crystal of silicon grown at 1100 °C with boron impurities at a density of 10^20.2 cm⁻³ by VASP (PBEsol with hybrid band edges) => log10 hole carrier concentration (cm-3) 20.20, acceptor level above the valence band maximum 0.0274 eV, thermodynamic supersaturation 0.234 eV
As1 Ni2 Te2 [P6₃mc] by a learned potential, on a structure that the potential relaxed and DFT didn't => mean atomic volume of the structure optimised with a machine-learned potential and not with DFT 19.02 Å³/atom, formation energy from a machine-learning potential on its own relaxed structure without DFT relaxation -0.264 eV atom⁻¹, energy relative to competing phases from a machine-learning potential, on a geometry optimized with the potential but not with DFT 49 meV/atom
Ir1 Mo1 Pd1 [P-3m1] by r2SCAN => volume 14.8 Å³/atom
spinel Sn3N4 [Fd-3m] by r2SCAN+rVV10 => net magnetization 0.00 μ_B/atom
(0001)-oriented As5 K1 La2 Pa2 surface [R-3m] by PBE => specific surface energy 0.43 J m⁻²
cubic GaN:Mg (N_Mg = 10^16 cm⁻³, T_growth = 750 °C, anion share = 0.7) by our DFT code (r2SCAN) => Fermi level position at 300 K 0.239 eV, acceptor level above the valence band maximum 0.127 eV
RaPaF7 [P21/m] by r2SCAN => net magnetization 0.00 μ_B/atom
C1 La1 O1 [C2/m], compare: mixture by RPBE => V0 (RPBE) 18.04 Å³/atom, energy of formation E_f at the RPBE level -1.835 eV atom⁻¹ [experimental value: formation enthalpy -1339 kJ/mol for La2O2C2 (CO equilibrium pressure over La2O3 + C)]